Fe2Co3PtNi6 (space group Pm); SevenNet-0 (machine-learned potential); compression modulus: 206 GPa
LaScO3 (space group P-3m1); HSE06 hybrid DFT; theoretical minimum direct band gap: 4.673 eV [experiment: LaScO3 (Pnma): band gap = 6.0 eV (onset of optical conductivity)]
GeSi2N4 (space group Pm), under uniaxial strain of +0.8% in the [100] direction; GFN1-xTB (tight binding); average volume per atom: 11.8 Å³/atom
Li2TiWO6 (space group P4/m); WC (remark: doubtful); hole conductivity effective mass (directional harmonic mean): 1.803 m0
AgLiTa2O6 (space group Cmmm); MACE-MPA-0+D3(BJ) (machine-learned potential); compression modulus: 166 GPa
SnZnO2 (space group P3m1); DFT (PBEsol) (remark: without LO-TO splitting); highest-frequency Γ mode without LO–TO splitting: 473 cm^-1
CdP2SnS6, 2D form; DFT (PBE) (remark: doubtful: it includes the strain energy of another functional's geometry); E_form: -0.35 eV atom⁻¹
CoPtAl2 (space group P4/mmm); DFT (PBE) (remark: without LO-TO splitting); highest-frequency Γ mode without LO–TO splitting: 401 cm^-1